First-principles data

r2SCAN meta-GGA gives a Ga atom (bonded to 4 O; 3.39 Å from the defect) at an O vacancy holding two H (charge 0; as two H on metals; the missing O was bonded to 1 In and 3 Zn; nearest metals Zn at 1.8 Å, In at 1.9 Å, Zn at 2.0 Å, Zn at 3.2 Å and Zn at 3.2 Å) in low-density non-crystalline InGaZnO4 (mass density 4.75 g/cm³) (remark: not checked against measurements; a learned potential made the glass; includes a lasting rearrangement of the glass; with the core hole its sign may differ) a Ga 1s binding energy shift without final-state effects, relative to the Ga average in the defect-free film of 0.12 eV and an initial-state Ga 1s core-level binding energy shift relative to the same atom in the defect-free structure of 0.17 eV.
PBE0-D3(BJ) on r2SCAN+rVV10 geometries predicts that the reaction Si-O + NH3 → Si-NH2 + H-O of one molecule with one Si-O bond in non-crystalline HfSiO4 (for cleavage of one 1.59 Å bond chosen for its low final-state energy, with attack on Si bound to 4 O and the leaving O bridging 1 Si and 1 Hf at 103°) (remark: a learned potential made the glass) has a calculated band gap Eg at Γ of the pristine host (no molecule present) of 6.71 eV, a calculated Eg(Γ) of the cell in the reactant complex of 6.51 eV and a calculated Γ-point band gap of the product supercell of 6.68 eV.
r2SCAN+rVV10 gives the etch step (*Si)(*SiH)SiH2 → the surface without it + SiH2(g) (SiH2 leaving; once the site has reacted with 1 H2) on Si(110), with one H on each top Si atom (1.25 nm² cell) (remark: its k-points omit Γ, so the gap may be too wide) a highest occupied orbital energy of the initial slab on the absolute vacuum scale of -5.32 eV, an E_LUMO − E_vac of the slab before reaction of -3.25 eV, a slab HOMO energy vs. vacuum after reaction, with any gas-phase product removed of -5.33 eV and a vacuum-referenced energy of the slab's lowest unoccupied state after reaction and desorption of any volatile product of -3.47 eV.
r2SCAN meta-GGA gives an ordinary As-As bond with an additional oxygen atom close to the interface between an Al2O3 overlayer and As-terminated In0.5Ga0.5As(001) (depth 1.2 Å in the In0.5Ga0.5As, upper As-terminated (001) face against Al2O3, interface 1) (remark: one site in one model; includes a wider rearrangement of the stack; not checked against measurements) an E_bind of O (isolated-atom reference, positive = stable against loss of the atom), same charge 0 with and without the atom of 5.19 eV.
r2SCAN+rVV10 gives the reaction Ta(NMe2)5 → Ta(NMe2)4* + NMe2* (dissociative adsorption) on clean tungsten (110) surface (surface cell area 1.13 nm²) (remark: not checked against measurements) a reaction energy at the most stable site found, from separated reactants to product of -4.71 eV.
r2SCAN+rVV10 gives a shorted capacitor of polar (Pca21) Hf0.5Zr0.5O2 (001) between W(110) electrodes (8 cation planes thick, ordered alloy, bcc W strained to fit the film, abrupt single-domain model, polarization counted from cubic fluorite, with Mo in place of the metal of the electrode's first plane at its top interface, polarized away from the top interface, planes counted from the interface that the polarization points away from) (remark: not checked against measurements) a N(EF) in cation plane 7 of 0.0084 per eV per cation and a N(EF) in cation plane 8 of 0.21 per eV per cation.
r2SCAN+rVV10 predicts that the etch step (*N)2(*NH)SiH + HCl(g) → (*N)2(*NH)SiCl + H2(g) (HCl replacing H) on (0001) surface of β-Si3N4 terminated by NH2 (6.0 nm⁻²) and NH (6.0 nm⁻²) (1.50 nm² supercell) (remark: a proton is already shared or passed in the adsorbed state) has a ZPE correction to Ea (adsorbed state → TS) of -0.12 eV and a zero-point vibrational energy (ZPVE) correction to the pre-reaction adsorption energy of 0.15 eV.
PBEsol ΔSCF on r2SCAN+rVV10 geometries gives an I atom (bonded to 3 Pd of the surface; one of 2 alike) of reacted SiH2I2 (split into SiH (on Pd), H (on Pd) and 2 × I (on Pd)) on pristine palladium (111) substrate (surface coverage 0.95 nm⁻²) (remark: not checked against measurements; other products may be lower) an I 3d5/2 binding energy shift relative to I bonded to Si in gas-phase SiH2I2 (work function of the adsorbate-free surface added) of -1.91 eV.
HISS gives H at an interstitial site (H_i) in cubic calcium difluoride (space group Fm-3m, #225) (total magnetic moment 0 μB for q = +1 and 1 μB for q = 0) (remark: one charge is never the lowest (negative U); from an extrapolated curve; such values missed their lab check) a lattice relaxation energy in charge state 0, starting from the relaxed structure of charge state +1 of 7.15 eV.
r2SCAN meta-GGA predicts that CoSi (space group P213) (B20 structure) has a lattice constant a of 4.380 angstrom. Experimentally, it has a = 4.438 Å (cubic chiral CoSi (B20)).
LAK on r2SCAN geometries gives an O atom (bonded to 4 In at 2.16 to 2.21 Å) in amorphous In-Zn oxide (In:Zn = 1:2) (defect-free, quenched sample 3) (remark: such values missed their lab check; a learned potential made the glass; the sign means little, as η is near 1) a ¹⁷O quadrupole coupling constant (C_Q) of 1.12 MHz.
r2SCAN meta-GGA predicts that wurtzite CdS (P6₃mc) containing 1.2×10²¹ cm⁻³ of Ga on the Cd site (6.25% substitution) (periodically arranged neutral impurities, cell dimensions from r2SCAN+rVV10 for the undoped crystal, no spin-orbit interaction) (remark: the same calculation in HSE06 missed its lab check) has a calculated ΔEg (undoped host, same electron density, jellium background) of -0.037 eV, an upward shift of the absorption onset energy (pristine host, same electron density, uniform neutralising background) of 1.548 eV, an electron optical effective mass (undoped host, same electron concentration, jellium background) of 0.507 m₀ and an unscreened ħω_p (undoped host, same electron count, jellium background) of 1.84 eV.
r2SCAN+rVV10//rev-vdW-DF2 predicts that cyclo[CH(SiH3)CHCHCHCH] adsorbed on Mo/Si-terminated tetragonal MoSi2(110) (remark: the same calculation in rev-vdW-DF2 missed its lab check; some starts fell apart, so it may be short-lived) has a chemisorption or physisorption energy (negative if bound) of -2.60 eV and a formation energy w.r.t. SiH4(g) + CH4(g) + H2(g) of 4.16 eV.
rev-vdW-DF2 predicts that O2 adsorbed on Ir(111) precovered with 1.9 (Cp) per nm² (1.61 nm² cell) (remark: this method missed its lab check on clean surfaces; an adsorbed state may be short-lived; the layer has a lower arrangement that the search missed; the clean surface's cell may differ in width) has a change in E_ads with respect to the pristine surface (positive = less strongly bound) of -0.10 eV.
optB88-vdW//rev-vdW-DF2 gives the reaction 2 Ru(Me-amd)2(CO)2(g) + 3 SiH4(g) → Ru2Si3(s) + 4 CH3NCCH2(g) + 4 HCN(g) + 4 CO(g) + 12 H2(g) (Me-amd: N,N'-dimethylacetamidinate) (remark: this method missed its lab check, putting depositions too far uphill) a ΔEel for the reaction of 14.54 eV, a free energy change of the reaction at 200 °C, 1 bar of each gas of -0.32 eV, a free energy change of the reaction at 300 °C, 1 bar of each gas of -2.93 eV and a free energy change of the reaction at 400 °C, 1 bar of each gas of -5.56 eV.
CCSD(T)//ωB97X-D3(BJ) predicts that the gas-phase protolysis ReCl5 + H2O2 → Re(OOH)Cl4 + HCl (remark: the same calculation in ωB97M-V missed its lab check on transition metals' reaction enthalpies; strong spin-orbit coupling is left out) has an enthalpy change from reactants to products at 298 K of -26.5 kJ mol⁻¹.